{"compound": "Ga2Co3Fe3", "space_group": "R-3m, no. 166", "method": "SevenNet-l3i5 (machine-learned potential)", "remark": "not the ground state; without LO-TO splitting", "highest Γ-point phonon frequency [1/cm]": 262}
{"compound": "MgNaF3", "space_group": "Cmcm, no. 63", "expt.": "MgNaF3 (Pnma): formation enthalpy -3.557 eV/atom (298 K)", "method": "DFT-LDA", "formation energy per atom [eV/atom]": -3.66}